First-principles data

Calculations on Ag₂FCl (space group P4/mmm) with PBEsol (remark: without LO-TO splitting) yield a highest phonon wavenumber at q = 0 (without LO–TO splitting) of 262 cm-1.
Calculations on LiLu4AlSe8 (space group F-43m) with PBEsol (remark: without LO-TO splitting) yield a highest phonon wavenumber at q = 0 (without LO–TO splitting) of 329 cm-1.
Calculations on SnGe₂CO₈ (space group Cmm2) with PET-MAD-S 1.6 (machine-learned potential) (remark: doubtful: it relaxed to a cell whose proportions differ from the given one's by over 8%; without LO-TO splitting) yield a highest phonon wavenumber at q = 0 (without LO–TO splitting) of 1548 cm-1.
With MACE-MPA-0 (machine-learned potential), we obtain for ScGaAlN₃ (space group P3m1) (remark: without LO-TO splitting) a highest phonon wavenumber at q = 0 (without LO–TO splitting) of 668 cm-1.
Calculations on Ta₃WTiC₅ (space group Imm2) with PET-MAD-S 1.6 (machine-learned potential) (remark: without LO-TO splitting) yield a highest phonon wavenumber at q = 0 (without LO–TO splitting) of 621 cm-1.
With PBE, we obtain for In₂AlN₃ (space group P-3m1) (at p = 8 GPa) (remark: without LO-TO splitting) a highest phonon wavenumber at q = 0 (without LO–TO splitting) of 618 cm-1.
With PET-MAD-S 1.6 (machine-learned potential), we obtain for Li₂GaAlTe₄ (space group I-4) (remark: without LO-TO splitting) a highest phonon wavenumber at q = 0 (without LO–TO splitting) of 327 cm-1.
Calculations on Li₄SrSe₂I₂ (space group P4/mmm) with PBEsol (remark: without LO-TO splitting) yield a highest phonon wavenumber at q = 0 (without LO–TO splitting) of 412 cm-1.
With PBE, we obtain for ZrHfO4 (space group P2/c) (remark: without LO-TO splitting) a highest phonon wavenumber at q = 0 (without LO–TO splitting) of 767 cm-1.
Calculations on PdCuSn₈ (space group C222) with PET-OMat-S (machine-learned potential) (remark: without LO-TO splitting) yield a highest phonon wavenumber at q = 0 (without LO–TO splitting) of 155 cm-1.
With MACE-MPA-0 (machine-learned potential), we obtain for FePI (space group Pmn2₁) (remark: doubtful: it relaxed to a cell whose proportions differ from the given one's by over 8%; without LO-TO splitting) a highest phonon wavenumber at q = 0 (without LO–TO splitting) of 252 cm-1.
With PET-OMAD-S (machine-learned potential), we obtain for β-LiAl ([001] axis strained by +3%, remaining dimensions unchanged) (remark: without LO-TO splitting) a highest phonon wavenumber at q = 0 (without LO–TO splitting) of 347 cm-1.
Calculations on trigonal Te (space group P3121) (+2% biaxial strain in the (0001) plane) with MACE-MPA-0+D3(BJ) (machine-learned potential) (remark: doubtful: it relaxed to a cell whose proportions differ from the given one's by over 8%; without LO-TO splitting) yield a highest phonon wavenumber at q = 0 (without LO–TO splitting) of 95 cm-1. Experimentally, unstrained Te (crystalline tellurium, P3121) has a highest zone-centre phonon of 142 cm⁻¹ (Raman scattering).
Calculations on MoSeTe (space group P-6m2) (-4.5% (0001) biaxial strain) with rVV10 (remark: without LO-TO splitting) yield a highest phonon wavenumber at q = 0 (without LO–TO splitting) of 331 cm-1.
Calculations on IrNi₃GeSi₃ (space group Pm) with PET-OMat-S (machine-learned potential) (remark: without LO-TO splitting) yield a highest phonon wavenumber at q = 0 (without LO–TO splitting) of 412 cm-1.
Calculations on Cd₂SbBr (space group R-3m) with PBE (remark: without LO-TO splitting) yield a highest phonon wavenumber at q = 0 (without LO–TO splitting) of 116 cm-1.
Calculations on MoPtSi (space group F-43m) with PET-OMat-S (machine-learned potential) (remark: without LO-TO splitting) yield a highest phonon wavenumber at q = 0 (without LO–TO splitting) of 217 cm-1.
Calculations on diamond-cubic Ge with GFN1-xTB (tight binding) (remark: without LO-TO splitting) yield a highest phonon wavenumber at q = 0 (without LO–TO splitting) of 227 cm-1. In experiments on Ge (Fd-3m), the highest zone-centre phonon is 300.7 cm⁻¹ (diamond, single crystal, 298 K, Raman scattering).
Calculations on RhCoAl₂ (space group P4/mmm) (under uniaxial strain of +1.5% in the [100] direction) with MACE-MPA-0 (machine-learned potential) (remark: without LO-TO splitting) yield a highest phonon wavenumber at q = 0 (without LO–TO splitting) of 349 cm-1.
Calculations on Pb₃ZrTi₂O₉ (space group P-3m1) with MACE-MPA-0 (machine-learned potential) (remark: without LO-TO splitting) yield a highest phonon wavenumber at q = 0 (without LO–TO splitting) of 799 cm-1.
Calculations on Lu₄Bi₃P (space group Pm-3m) with PBEsol (remark: without LO-TO splitting) yield a highest phonon wavenumber at q = 0 (without LO–TO splitting) of 161 cm-1.
Calculations on MgZnO₂ (space group R3m) (at p = 2 GPa) with PBEsol (remark: without LO-TO splitting) yield a highest phonon wavenumber at q = 0 (without LO–TO splitting) of 553 cm-1.
Calculations on InScO₃ (space group R3c) with LDA (remark: without LO-TO splitting) yield a highest phonon wavenumber at q = 0 (without LO–TO splitting) of 645 cm-1.
Calculations on Cu₂InGaO₄ (space group P-3m1) (+1.2% (0001) biaxial strain) with PBE (remark: without LO-TO splitting) yield a highest phonon wavenumber at q = 0 (without LO–TO splitting) of 688 cm-1.
With r2SCAN, we obtain for c-BN (under uniaxial strain of -1.2% in the [110] direction) (remark: without LO-TO splitting) a highest phonon wavenumber at q = 0 (without LO–TO splitting) of 1074 cm-1. Measurements on unstrained BN (zinc blende, F-43m) find a highest zone-centre phonon of 1055 cm⁻¹ (UV Raman).
Calculations on hexagonal ZnTe (space group P6₃mc) with PBE (remark: without LO-TO splitting) yield a highest phonon wavenumber at q = 0 (without LO–TO splitting) of 171 cm-1. In experiments on ZnTe (zinc blende, F-43m), the highest zone-centre phonon is 177 cm⁻¹ (single crystal, 300 K, off-resonance Raman).
Calculations on Pb₃Zr₂S₇ (space group I4/mmm) with PBE (remark: without LO-TO splitting) yield a highest phonon wavenumber at q = 0 (without LO–TO splitting) of 371 cm-1.
Calculations on low quartz (SiO₂) with PBEsol (remark: without LO-TO splitting) yield a highest phonon wavenumber at q = 0 (without LO–TO splitting) of 1140 cm-1. In the lab, SiO2 (P3221) shows a highest zone-centre phonon of 1157 cm⁻¹ (1.5 K, infrared reflectivity fit).
Calculations on tetragonal CuI (under uniaxial strain of -2% in the [110] direction) with PBE+D3(BJ) (remark: without LO-TO splitting) yield a highest phonon wavenumber at q = 0 (without LO–TO splitting) of 159 cm-1. As measured, unstrained CuI (F-43m) has a highest zone-centre phonon of 133 cm⁻¹ (single crystal, 80 K, Raman).
With LDA, we obtain for CuAu-ordered Ga₂SbAs (-0.8% (110) biaxial strain) (remark: without LO-TO splitting) a highest phonon wavenumber at q = 0 (without LO–TO splitting) of 252 cm-1.
With PBE, we obtain for BaAg2ZrTe4 (space group Cmm2) (at 4 GPa) (remark: without LO-TO splitting) a highest phonon wavenumber at q = 0 (without LO–TO splitting) of 244 cm-1.
With optB88-vdW, we obtain for B2 RuAl (space group Pm-3m) (remark: without LO-TO splitting) a highest phonon wavenumber at q = 0 (without LO–TO splitting) of 301 cm-1.